{"compound": "ordered In0.25Ga0.75Sb", "space_group": "R3m, rhombohedral", "system": "in the unit cell of InAl3Sb4", "method": "PET-OMAD-S (machine-learned potential)", "remark": "without LO-TO splitting", "ω_max(Γ) [1/cm]": 207}
{"compound": "Cu3TeS3Cl", "space_group": "R3m, rhombohedral", "system": "biaxial ε∥ = +1.6%, (0001) plane", "method": "SevenNet-0 (machine-learned potential)", "remark": "without LO-TO splitting", "ω_max(Γ) [1/cm]": 305, "measured": "unstrained Cu3TeS3Cl (R3m): highest zone-centre phonon = 359 cm⁻¹ (powder, Raman)"}
{"compound": "GaInN2", "space_group": "P3m1", "method": "MACE-MPA-0 (machine-learned potential)", "remark": "without LO-TO splitting", "ω_max(Γ) [1/cm]": 634}
{"compound": "Cd2AsCl", "space_group": "R3m, rhombohedral", "system": "biaxial ε∥ = +0.8%, (0001) plane", "method": "PET-OMAD-S (machine-learned potential)", "remark": "without LO-TO splitting", "ω_max(Γ) [1/cm]": 214}
{"compound": "strontium hexaboride", "space_group": "Pm-3m, cubic", "method": "PET-OMAD-S (machine-learned potential)", "remark": "without LO-TO splitting", "ω_max(Γ) [1/cm]": 1184}
{"compound": "half-Heusler ScNiSb", "space_group": "F-43m", "method": "PET-OMat-S (machine-learned potential)", "remark": "without LO-TO splitting", "ω_max(Γ) [1/cm]": 240}
{"compound": "Ge7Sn3", "space_group": "Imm2", "method": "SevenNet-l3i5 (machine-learned potential)", "remark": "without LO-TO splitting", "ω_max(Γ) [1/cm]": 224}
{"compound": "1T-titanium disulfide", "system": "biaxial ε∥ = +1%, (0001) plane", "method": "GFN1-xTB (tight binding)", "remark": "doubtful: it relaxed to a cell whose proportions differ from the given one's by over 8%; without LO-TO splitting", "ω_max(Γ) [1/cm]": 309}